Simulation summary

rev-vdW-DF2 run on δ-yttrium dihydride [Fm-3m, #225] finished: atomic volume = 11.7 Å³/atom; vs experimental value: volume 12.02 Å³/atom (diffraction)
r2SCAN+D4 run on rock-salt thorium mononitride finished: atomic volume = 17.1 Å³/atom; vs experimental value: volume 17.01 Å³/atom (diffraction)
MS2 run on cubic cadmium fluoride finished: atomic volume = 13.1 Å³/atom; vs experimental value: volume 13.03 Å³/atom (diffraction)
PET-OMATPES (a learned potential that was trained on r2SCAN), at its own relaxed structure and not DFT's run on pyrite-type ruthenium disulfide finished: atomic volume = 14.9 Å³/atom; vs experimental value: volume 14.72 Å³/atom (diffraction)
vdW-DF3-opt2 run on stannite-type copper cobalt tin sulfide finished: atomic volume = 19.2 Å³/atom; vs experimental value: volume 19.63 Å³/atom (diffraction)
BEEF-vdW run on hexagonal niobium disilicide finished: atomic volume = 14.7 Å³/atom; vs experimental value: volume 14.60 Å³/atom (diffraction)
optB88-vdW run on NaCl-type sodium hydride finished: atomic volume = 13.8 Å³/atom; vs experimental value: volume 14.53 Å³/atom (diffraction)
RPBE run on cobalt gallate [Imma, #74] finished: atomic volume = 10.9 Å³/atom
MS2 run on wulfenite (PbMoO4) [I41/a] finished: atomic volume = 14.8 Å³/atom; vs experimental value: volume 14.90 Å³/atom (diffraction)
vdW-DF-cx run on cubic V2MnO4 finished: atomic volume = 10.5 Å³/atom; vs experimental value: volume 11.04 Å³/atom (diffraction)
HSE06+D3 run on lead sesquioxide [P21/c, #14] finished: atomic volume = 15.0 Å³/atom; vs experimental value: volume 15.28 Å³/atom (diffraction)
rVV10 run on Ag2PdO2 [Immm] finished: atomic volume = 14.3 Å³/atom; vs experimental value: volume 13.56 Å³/atom (diffraction)
r2SCANh run on skutterudite Ru4EuSb12 finished: atomic volume = 23.7 Å³/atom
vdW-DF2 run on Ga3Ce3Ge2O10S3 [P-62c, #190] finished: atomic volume = 17.0 Å³/atom
optB86b-vdW run on Mg3SrSiN4 [I41/a, #88] finished: atomic volume = 12.6 Å³/atom; vs experimental value: volume 12.40 Å³/atom (293 K, diffraction)
MS2 run on Na2SO3 [P-3] finished: atomic volume = 13.0 Å³/atom; vs experimental value: volume 13.10 Å³/atom (diffraction)
r2SCAN run on L21 TiCo2Si finished: atomic volume = 11.7 Å³/atom
r2SCAN+U run on inverse spinel nickel ferrite [Imma, #74] finished: atomic volume = 10.4 Å³/atom
PBEsol run on anglesite (lead sulfate) [Pnma, #62] finished: atomic volume = 13.2 Å³/atom
HSEsol run on TiRu2Ge [Fm-3m, #225] finished: atomic volume = 13.3 Å³/atom
r2SCAN+D3 run on Al3Ni2Ce [P6/mmm, #191] finished: atomic volume = 15.8 Å³/atom
PBE+D3 run on Re2O7 [P212121] (remark: D3 may have made this false) finished: atomic volume = 14.9 Å³/atom; vs experimental value: volume 14.38 Å³/atom (diffraction)
PBE0 run on rock-salt yttrium antimonide [Fm-3m, #225] finished: atomic volume = 29.7 Å³/atom; vs experimental value: volume 29.28 Å³/atom (diffraction)
revPBE run on L12 Rh3Sc finished: atomic volume = 15.4 Å³/atom; vs experimental value: volume 14.81 Å³/atom (diffraction)
HSEsol run on KY(TeO3)2 [Pnma] finished: atomic volume = 17.1 Å³/atom; vs experimental value: volume 17.39 Å³/atom (298 K, diffraction)
OFR2 run on lutetium monosilicide [Cmcm, #63] finished: atomic volume = 19.6 Å³/atom
optB88-vdW run on Mn2CaO4 marokite finished: atomic volume = 10.9 Å³/atom; vs experimental value: volume 10.84 Å³/atom (280 K, diffraction)
MACE-MPA-0 (a learned potential that was trained on PBE), at its own relaxed structure and not DFT's run on rock-salt cesium fluoride [Fm-3m, #225] finished: atomic volume = 28.2 Å³/atom; vs experimental value: volume 27.11 Å³/atom (diffraction)
revTPSS run on indium hydroxide [R-3, #148] finished: atomic volume = 9.3 Å³/atom
HSEsol run on double perovskite EuBa2SbO6 finished: atomic volume = 14.9 Å³/atom; vs experimental value: volume 15.29 Å³/atom (diffraction)
PBE+D3 run on inverse Heusler Fe2CoSi [F-43m] finished: atomic volume = 10.7 Å³/atom
optB86b-vdW run on α-beryllium hydride [Ibam, #72] finished: atomic volume = 7.7 Å³/atom; vs experimental value: volume 8.09 Å³/atom (diffraction)